Compound & Symmetry & System & Theory & Remark & Result & measured \\
\hline
Ti$_{2}$TaVN$_{2}$ & P4mm & - & LDA & - & density of states within about 0.4 eV of the Fermi energy 0.543 states/eV per atom & - \\
BaAu$_{2}$Ga$_{2}$ & P4/nmm & - & r2SCAN & - & density of states within about 0.4 eV of the Fermi energy 0.517 states/eV per atom & - \\
Pt$_{2}$CoNi$_{2}$Al$_{3}$ & R3m & - & MS0 & - & calculated E$_{g}$ 0.00 eV & - \\
germanium(IV) selenide & I$\bar{4}$2d & - & SCAN & - & heat of formation -0.28 eV per atom & GeSe2 (P21/c): formation enthalpy = -102 kJ/mol (by combustion calorimetry in fluorine) \\
Ba$_{2}$Pt$_{2}$InSnGe$_{4}$ & P4mm & periodic 1/1 multilayer & PBEsol & - & calculated E$_{g}$ 0.00 eV & - \\
Mn$_{2}$FeIr$_{2}$CoGa$_{2}$ & P$\bar{4}$m2 & - & r2SCAN & - & total magnetic moment per atom 1.41 μB per atom & - \\
HfZrCu$_{2}$Ga$_{2}$ & P$\bar{3}$m1 & periodic 1/1 multilayer & LDA & - & V/N 15.5 Å³/atom & - \\
Co$_{2}$AlGaGe$_{2}$ & Pmc2$_{1}$ & periodic 1/1 multilayer & r2SCAN & - & V/N 14.2 Å³/atom & - \\
BaSrCa$_{2}$Ag$_{2}$ & C2/m & periodic 2/2 multilayer & r2SCAN & - & density of states within about 0.4 eV of the Fermi energy 0.857 states/eV per atom & - \\
TaPd & P4/nmm & - & HSE06 & - & calculated E$_{g}$ 0.00 eV & - \\
PdAu & P$\bar{3}$m1 & periodic 3/3 multilayer & HSE06 & - & density of states within about 0.4 eV of the Fermi energy 0.499 states/eV per atom & - \\
ordered Pd$_{3}$Se$_{0.5}$S$_{0.5}$ & Amm2 & periodic 1/1 multilayer & TASK & - & density of states within about 0.4 eV of the Fermi energy 0.477 states/eV per atom & - \\
SmMnGa & P4/nmm & - & PBEsol+SOC & - & calculated E$_{g}$ 0.00 eV & - \\
Zr$_{3}$SiB & Cmcm & - & r²SCAN-L & - & density of states within about 0.4 eV of the Fermi energy 0.769 states/eV per atom & - \\
ordered Rb$_{0.5}$K$_{0.5}$O & Aem2 & periodic 1/1 multilayer & PBEsol & - & calculated E$_{g}$ 2.31 eV & - \\
TaNbCr$_{2}$C$_{2}$ & P3m1 & - & PBEsol & - & heat of formation -0.30 eV per atom & - \\
Cu3Ni3Sn2 & P-6m2 & 1 + 1 superlattice & PET-OMat-S (machine-learned potential) & - & arithmetic mean of the Voigt and Reuss shear moduli 44.32 GPa; VRH-averaged elastic modulus E 120.0 GPa; highest zone-center phonon frequency of the computed cell 237.3 cm⁻¹; ν$_{VRH}$ 0.354; longitudinal acoustic velocity (polycrystalline average) 4.607 km/s; transverse elastic wave velocity in the polycrystal 2.192 km/s & - \\
Fe$_{3}$CoPt$_{2}$ & P2/m & - & PET-OMat-S (machine-learned potential) & - & arithmetic mean of the Voigt and Reuss shear moduli 73.70 GPa; VRH-averaged elastic modulus E 197.4 GPa; highest zone-center phonon frequency of the computed cell 257.4 cm⁻¹; ν$_{VRH}$ 0.339; longitudinal acoustic velocity (polycrystalline average) 4.836 km/s; transverse elastic wave velocity in the polycrystal 2.385 km/s & - \\
ZrMnCoPb & F$\bar{4}$3m & - & r2SCAN & not the ground state; doubtful: the cells may be in different spin or electronic states, so their differences needn't come from the stated change & calculated E$_{g}$ 0.00 eV & - \\
Cu2AlGaO4 & P-3m1 & 1 + 1 superlattice & PBE0 & - & calculated E$_{g}$ 3.63 eV & CuAl0.5Ga0.5O2 (alloy, R-3m): band gap = 2.84 eV (optical absorption) \\
samarium oxide bromide & P4/nmm & - & OFR2 & - & total magnetic moment per atom 1.67 μB per atom & - \\
Sr$_{2}$CaNBi & P4/mmm & - & revPBE0 & - & calculated E$_{g}$ 1.29 eV & - \\
OsMnSn$_{4}$ & I422 & - & PBEsol & - & density of states within about 0.4 eV of the Fermi energy 0.511 states/eV per atom; spin polarization near E$_{F}$ -23.07 %; largest single-site spin moment (m$_{max}$) 2.659 μ_B & - \\
aluminium monoselenide & Fm$\bar{3}$m & - & MACE-MPA-0 (machine-learned potential) & - & arithmetic mean of the Voigt and Reuss shear moduli 26.23 GPa; VRH-averaged elastic modulus E 67.68 GPa; stiffness matrix element C11 120.3 GPa; stiffness matrix element C12 20.49 GPa; stiffness matrix element C44 16.54 GPa; ν$_{VRH}$ 0.290 & - \\